DFT results

Task: estimate the DFT (PBE) result for Tl₃SnF₅ (space group I4cm).
Answer: magnetic moment per atom 0.00 Bohr magnetons per atom

Task: estimate the r2SCAN meta-GGA result for SrAcVTcO₆ (space group C2/m).
Answer: magnetic moment per atom 0.00 Bohr magnetons per atom

Task: estimate the r²SCAN+rVV10 result for CsMnFeSe3 (space group C2/m).
Answer: magnetic moment per atom 0.00 Bohr magnetons per atom

Q: What does r²SCAN+U give for UO2Cl2 (space group I4122)?
A: The magnetic moment per atom is 0.00 Bohr magnetons per atom.

Task: estimate the r²SCAN+rVV10 result for Pb₂(C₂O₄)Cl₂ (space group C2/m).
Answer: magnetic moment per atom 0.00 Bohr magnetons per atom

Q: What does HSE06 hybrid DFT give for rock-salt AgCl (space group Fm3̄m)?
A: The magnetic moment per atom is 0.00 Bohr magnetons per atom.

Task: estimate the r²SCAN+U result for Ra₂BiCoO₆ (space group I4/mmm).
Answer: magnetic moment per atom 0.00 Bohr magnetons per atom

Q: What does DFT (PBE) give for PuZn2Al2 (space group I4/mmm)?
A: The magnetic moment per atom is 0.00 Bohr magnetons per atom.

Task: estimate the r2SCAN meta-GGA result for Mn₂PdGe (space group P4/mmm).
Answer: magnetic moment per atom 0.00 Bohr magnetons per atom

Task: estimate the r²SCAN+rVV10 result for NiZrS2 (space group P2/m).
Answer: magnetic moment per atom 0.00 Bohr magnetons per atom

Q: What does r²SCAN+rVV10 give for K₃Lu₃Pt₂S₁₀ (space group Cm)?
A: The magnetic moment per atom is 0.00 Bohr magnetons per atom.

Task: estimate the r2SCAN meta-GGA result for double perovskite Sr₂GdNbO₆ (remark: the magnetic order is undecided).
Answer: magnetic moment per atom 0.70 Bohr magnetons per atom

Task: estimate the r2SCAN meta-GGA result for Hf₂Ni₂Sn (space group P4/mbm).
Answer: magnetic moment per atom 0.00 Bohr magnetons per atom

Q: What does r2SCAN meta-GGA give for ScNb₇O₁₂ (space group R3)?
A: The magnetic moment per atom is 0.00 Bohr magnetons per atom.

Task: estimate the r2SCAN meta-GGA result for ZrCu₄Ag (space group F4̄3m).
Answer: magnetic moment per atom 0.00 Bohr magnetons per atom

Q: What does r²SCAN+U give for Mn2FeSbO6 (space group R3)?
A: The magnetic moment per atom is 0.50 Bohr magnetons per atom.
Measurements on Mn2FeSbO6 (ilmenite-type, Fe/Sb disordered, R-3) find a saturation moment per atom of 0.435 μB (ceramic, 10 K, SQUID magnetometry).

Task: estimate the DFT (PBE) result for KLuHf₂O₆ (space group Pmn2₁).
Answer: magnetic moment per atom 0.00 Bohr magnetons per atom

Q: What does r2SCAN meta-GGA give for LuCoAl (space group P3m1)?
A: The magnetic moment per atom is 0.35 Bohr magnetons per atom.

Task: estimate the r²SCAN+U result for Fe₆O₇F (space group Cm).
Answer: magnetic moment per atom 0.64 Bohr magnetons per atom

Task: estimate the r²SCAN+U result for K₄MgCr₂F₁₁ (space group P4/mmm) (remark: the magnetic order is undecided).
Answer: magnetic moment per atom 0.39 Bohr magnetons per atom

Task: estimate the rev-vdW-DF2 result for MoSI (space group F4̄3m).
Answer: magnetic moment per atom 0.00 Bohr magnetons per atom

Q: What does r²SCAN+rVV10 give for CsIBr₂ (space group R3̄m)?
A: The magnetic moment per atom is 0.00 Bohr magnetons per atom.

Task: estimate the r2SCAN meta-GGA result for ZnTeO₃ (space group Pnma).
Answer: magnetic moment per atom 0.00 Bohr magnetons per atom

Q: What does DFT (PBE) give for Cs₂MoO₄ (space group C2/m)?
A: The magnetic moment per atom is 0.00 Bohr magnetons per atom.

Q: What does r2SCAN meta-GGA give for KSi₂N₃ (space group Pbcn)?
A: The magnetic moment per atom is 0.00 Bohr magnetons per atom.

Q: What does r2SCAN meta-GGA give for BeGeAs₂ (space group I4̄2d)?
A: The magnetic moment per atom is 0.00 Bohr magnetons per atom.

Q: What does r2SCAN meta-GGA give for RhSn₄ (space group P4/nbm)?
A: The magnetic moment per atom is 0.00 Bohr magnetons per atom.

Task: estimate the r2SCAN meta-GGA result for VMn₂B₃ (space group C2/c).
Answer: magnetic moment per atom 0.72 Bohr magnetons per atom

Q: What does r2SCAN meta-GGA give for Rh₂Ge (space group Pnma)?
A: The magnetic moment per atom is 0.00 Bohr magnetons per atom.

Q: What does r2SCAN meta-GGA give for Na₅AuO₂Te (space group P4/mmm)?
A: The magnetic moment per atom is 0.00 Bohr magnetons per atom.

Q: What does r2SCAN meta-GGA give for HfPt₄ (space group P4/mmm)?
A: The magnetic moment per atom is 0.00 Bohr magnetons per atom.

Q: What does DFT (PBE) give for AlAs?
A: The magnetic moment per atom is 0.00 Bohr magnetons per atom.